Calculated properties

| formula | space group | system | method | remark | result | measured |
|---|---|---|---|---|---|---|
| tetragonal RuCu₈ | I4/mmm | - | PBEsol | - | DOS within ~0.2 eV of EF 0.692 states/eV per atom; VRH shear modulus G 55.10 GPa; VRH-averaged elastic modulus E 150.2 GPa; elastic tensor component C11 284.2 GPa; elastic tensor component C12 97.00 GPa; elastic tensor component C13 166.3 GPa | - |
| ZrCu3S4 | I-42m | - | vdW-DF3-opt2 | - | DOS within ~0.2 eV of EF 1.084 states/eV per atom | - |
| tetragonal Ca₃AgGa₂ | P4/mmm | - | HSE06 | - | DOS within ~0.2 eV of EF 0.414 states/eV per atom | - |
| hexagonal HfTa₂ | P6̄m2 | on the lattice of HfZr2 | vdW-DF3-opt1 | - | DOS within ~0.2 eV of EF 1.250 states/eV per atom; average Fermi velocity 3.323 10⁵ m/s | - |
| tetragonal TiIn₃ | I4/mmm | - | HSE06 | - | DOS within ~0.2 eV of EF 0.371 states/eV per atom; average Fermi velocity 6.207 10⁵ m/s; VRH shear modulus G 46.04 GPa; VRH-averaged elastic modulus E 116.7 GPa; elastic tensor component C11 137.3 GPa; elastic tensor component C12 79.98 GPa | - |
| orthorhombic CaAg₄P₂ | Cmmm | -1.6% biaxial strain in the (001) plane | HSE06 | - | DOS within ~0.2 eV of EF 0.180 states/eV per atom; E_strain 4.426 meV/atom; ⟨σ∥⟩ (tension positive) -2.588 GPa | - |
| orthorhombic SnGe₅C₂ | Cmm2 | at 8 GPa | r²SCAN | doubtful: the cell's symmetry or starting geometry may have kept it from a lower structure | DOS within ~0.2 eV of EF 0.201 states/eV per atom | - |
| CaRh3GaGe | P-6m2 | - | AM05 | doubtful | DOS within ~0.2 eV of EF 0.621 states/eV per atom | - |
| orthorhombic BaAuSi | Pmma | - | rSCAN | doubtful | DOS within ~0.2 eV of EF 0.354 states/eV per atom | - |
| tetragonal Ba₂Cu₂CoO₂S₂ | I4/mmm | at 6 GPa | PBEsol | - | DOS within ~0.2 eV of EF 0.334 states/eV per atom; degree of spin polarisation around EF -55.42 %; highest spin moment of any atom 1.598 Bohr magnetons | Ba2Cu2CoO2S2 (I4/mmm) at ambient pressure: ordered moment 4.5 μB (for Co, 5 K, powder neutron diffraction) |
| orthorhombic Zr₃TaN₄ | Pmm2 | - | TM | - | DOS within ~0.2 eV of EF 0.352 states/eV per atom | - |
| monoclinic HfPd | P2₁/m | - | HSE06 | - | DOS within ~0.2 eV of EF 0.453 states/eV per atom; average Fermi velocity 3.874 10⁵ m/s | - |
| orthorhombic TiNb₂Mo₃ | Cmm2 | +3.6% biaxial strain in the (100) plane | r²SCAN | - | DOS within ~0.2 eV of EF 1.024 states/eV per atom; E_strain 40.47 meV/atom; ⟨σ∥⟩ (tension positive) 10.28 GPa | - |
| PdZn2 | Fm-3m | - | r²SCAN-L | - | DOS within ~0.2 eV of EF 0.308 states/eV per atom; average Fermi velocity 11.04 10⁵ m/s | - |
| PbSi3CGe3 | Amm2 | +1.5% biaxial strain in the (010) plane | HSE06 | - | DOS within ~0.2 eV of EF 0.212 states/eV per atom; E_strain 2.970 meV/atom; ⟨σ∥⟩ (tension positive) 1.601 GPa | - |
| cubic CrMnCoSi | F4̄3m | - | r²SCAN-L | doubtful | DOS within ~0.2 eV of EF 0.285 states/eV per atom; average Fermi velocity 1.489 10⁵ m/s; degree of spin polarisation around EF 97.08 %; highest spin moment of any atom 2.855 Bohr magnetons | - |
| trigonal Pt₂SSe₂Te | P3m1 | - | HSE06 | - | DOS within ~0.2 eV of EF 0.110 states/eV per atom | - |
| Rh2ZnAl | Fm-3m | -1% uniaxial strain along [001] | HISS | - | DOS within ~0.2 eV of EF 0.198 states/eV per atom; average Fermi velocity 10.98 10⁵ m/s; E_strain 1.043 meV/atom; tension-positive uniaxial stress -2.663 GPa | - |
| tetragonal V₃Ni₂ | I4/mmm | - | r²SCAN | - | DOS within ~0.2 eV of EF 0.870 states/eV per atom | - |
| rutile-type IrO₂ | - | - | MS-B86bl | - | DOS within ~0.2 eV of EF 0.487 states/eV per atom | - |
| tetragonal Ba₂HfTaO₆ | P4/mmm | - | PBEsol+U | - | DOS within ~0.2 eV of EF 0.225 states/eV per atom | - |
| cubic TaMoZn₄ | F4̄3m | - | PBEsol | - | DOS within ~0.2 eV of EF 0.430 states/eV per atom; VRH shear modulus G 108.6 GPa; VRH-averaged elastic modulus E 271.5 GPa; elastic tensor component C11 336.7 GPa; elastic tensor component C12 103.6 GPa; elastic tensor component C44 103.5 GPa | - |
| BiIn | P4/mmm | - | HSE06 | - | DOS within ~0.2 eV of EF 0.457 states/eV per atom; average Fermi velocity 11.27 10⁵ m/s | - |
| Heusler Co2MnGa | Fm-3m | +4.5% uniaxial strain along [111] | r²SCAN+SOC | - | DOS within ~0.2 eV of EF 0.830 states/eV per atom; highest spin moment of any atom 3.121 Bohr magnetons; magnitude of the largest atomic orbital magnetic moment 0.021 Bohr magnetons | unstrained Co2MnGa (L21, Fm-3m): ordered moment 3 μB (for Mn) |